Calculated properties

Q: What does PBEsol give for hexagonal ZrCd2 [P6_3/mmc] (remark: doubtful)?
A: The N(E) within ~0.4 eV of EF is 1.073 states/eV per atom.

Q: What does r2SCAN give for rhombohedral TiVC2 [R-3m]?
A: The N(E) within ~0.4 eV of EF is 0.403 states/eV per atom.

Task: estimate the RPBE result for tetragonal ZrCoAs [P4_2/mmc].
Answer: N(E) within ~0.4 eV of EF 0.738 states/eV per atom and ΔE vs. F-43m order 429.3 meV per atom

Q: What does PBE give for orthorhombic RuV4TaO12 [Cmmm]?
A: The N(E) within ~0.4 eV of EF is 0.386 states/eV per atom, the spin polarisation of the electronic states near the Fermi level is 69.20 % and the largest atomic spin magnetic moment is 1.041 μ_B.

Task: estimate the PBEsol result for cubic YFeNi4Se8 [F-43m] (at 1.5 GPa).
Answer: N(E) within ~0.4 eV of EF 0.702 states/eV per atom, spin polarisation of the electronic states near the Fermi level -20.86 % and largest atomic spin magnetic moment 2.808 μ_B

Q: What does PBE give for Hf4Zr2C3N3 [Cm] (-1.2% biaxial strain in the (010) plane)?
A: The N(E) within ~0.4 eV of EF is 0.231 states/eV per atom, the E_strain is 5.950 meV per atom and the average of the two in-plane principal stresses (tension taken as positive) is -6.598 GPa.

Q: What does PBE give for monoclinic Ru2PS2Br [P2_1] (+2.25% biaxial strain in the (001) plane, other dimensions held) (remark: doubtful: the average over energy may be far from the value at the Fermi level itself, and can even change the other way)?
A: The N(E) within ~0.4 eV of EF is 0.235 states/eV per atom.

Task: estimate the PW91 result for monoclinic ordered Ta0.25Nb0.75Se2 [P2/m].
Answer: N(E) within ~0.4 eV of EF 0.650 states/eV per atom

Q: What does PBE give for monoclinic Hf7NbN8 [C2/m]?
A: The N(E) within ~0.4 eV of EF is 0.322 states/eV per atom.

Q: What does PBE give for Fe4Ta2O9 [P-3c1] (+1.5% biaxial strain in the (0001) plane, other dimensions held)?
A: The N(E) within ~0.4 eV of EF is 0.544 states/eV per atom, the spin polarisation of the electronic states near the Fermi level is -99.96 %, the largest atomic spin magnetic moment is 3.610 μ_B, the E_strain is 5.224 meV per atom and the average of the two in-plane principal stresses (tension taken as positive) is 5.150 GPa.

Q: What does LDA give for monoclinic TaVSi4 [P2] (+2% biaxial strain in the (100) plane)?
A: The N(E) within ~0.4 eV of EF is 0.402 states/eV per atom and the average of the two in-plane principal stresses (tension taken as positive) is 9.018 GPa.

Task: estimate the r2SCAN result for Co3Sn2S2 [R-3m] (spins alternating (0001) planes).
Answer: N(E) within ~0.4 eV of EF 0.385 states/eV per atom and largest atomic spin magnetic moment 0.513 μ_B
Measurements on Co3Sn2S2 (rhombohedral shandite, R-3m) find an ordered moment of 0.3 μB (for Co, earlier transport measurements as cited).

Q: What does LDA give for monoclinic TiVO4 [C2/c]?
A: The N(E) within ~0.4 eV of EF is 0.401 states/eV per atom, the spin polarisation of the electronic states near the Fermi level is 66.02 % and the largest atomic spin magnetic moment is 0.803 μ_B.

Task: estimate the LDA result for tetragonal TiMn4Al8 [I4/mmm] (+2.25% shear strain between [110] and [001]).
Answer: N(E) within ~0.4 eV of EF 0.758 states/eV per atom

Task: estimate the optB88-vdW result for Al3B5Sb8 [P3m1].
Answer: N(E) within ~0.4 eV of EF 0.379 states/eV per atom

Q: What does WC give for hexagonal WMo2N3 [P6_3/mmc] (-0.8% biaxial strain in the (0001) plane)?
A: The N(E) within ~0.4 eV of EF is 0.455 states/eV per atom.

Task: estimate the PBE result for trigonal HfZrNbN3 [P3m1].
Answer: N(E) within ~0.4 eV of EF 0.353 states/eV per atom

Q: What does PBE give for monoclinic WTiRu2O8 [P2/m] (+1.5% uniaxial strain along [001])?
A: The N(E) within ~0.4 eV of EF is 0.537 states/eV per atom.

Q: What does r2SCAN+rVV10 give for monoclinic ordered HfS1.25Te0.75 [Pm]?
A: The N(E) within ~0.4 eV of EF is 0.103 states/eV per atom.

Task: estimate the rSCAN result for Nb4Cr4CN3 [Amm2] (+6.75% shear strain between [100] and [010]).
Answer: N(E) within ~0.4 eV of EF 0.401 states/eV per atom, E_strain 44.80 meV per atom and shear stress component 18.58 GPa

Task: estimate the r2SCAN result for tetragonal NiCu2O4 [I4_1/a].
Answer: N(E) within ~0.4 eV of EF 0.448 states/eV per atom

Task: estimate the PBE result for tetragonal Fe2IrPd [P4/mmm] (remark: doubtful: the average over energy may be far from the value at the Fermi level itself, and can even change the other way).
Answer: N(E) within ~0.4 eV of EF 0.814 states/eV per atom

Task: estimate the PBEsol result for hexagonal NaLaAg10 [P6/mmm].
Answer: N(E) within ~0.4 eV of EF 0.404 states/eV per atom

Task: estimate the PBEsol result for orthorhombic HfSn3Se8 [Cmmm] (at 0.5 GPa) (remark: doubtful: the average over energy may be far from the value at the Fermi level itself, and can even change the other way).
Answer: N(E) within ~0.4 eV of EF 0.360 states/eV per atom

Task: estimate the rSCAN result for orthorhombic TaW3S8 [Pmm2] (at 8 GPa).
Answer: N(E) within ~0.4 eV of EF 0.200 states/eV per atom

Q: What does LAK give for hexagonal Ta3AlC2 [P6_3/mmc] (+3% uniaxial strain along [0001], other dimensions held)?
A: The N(E) within ~0.4 eV of EF is 0.150 states/eV per atom.

Q: What does PBEsol give for monoclinic W3VO8 [C2/m]?
A: The N(E) within ~0.4 eV of EF is 0.437 states/eV per atom.

Q: What does PBEsol give for Ti7C3N4 [R3m] (+0.75% biaxial strain in the (11-20) plane)?
A: The N(E) within ~0.4 eV of EF is 0.317 states/eV per atom, the E_strain is 1.981 meV per atom and the average of the two in-plane principal stresses (tension taken as positive) is 4.432 GPa.

Q: What does LDA (VWN) give for trigonal Pd9In2Sn [P-3m1] (remark: doubtful)?
A: The N(E) within ~0.4 eV of EF is 0.597 states/eV per atom.

Q: What does PBE+D3 give for trigonal B2NP [P3m1]?
A: The N(E) within ~0.4 eV of EF is 0.221 states/eV per atom.

Q: What does PBEsol give for monoclinic PrSmO3 [P2/m]?
A: The N(E) within ~0.4 eV of EF is 2.422 states/eV per atom, the spin polarisation of the electronic states near the Fermi level is 99.94 % and the largest atomic spin magnetic moment is 5.102 μ_B.

Q: What does LDA give for trigonal ordered TiS1.25Se0.25Te0.5 [P3m1] (at 2 GPa) (remark: doubtful)?
A: The N(E) within ~0.4 eV of EF is 0.652 states/eV per atom.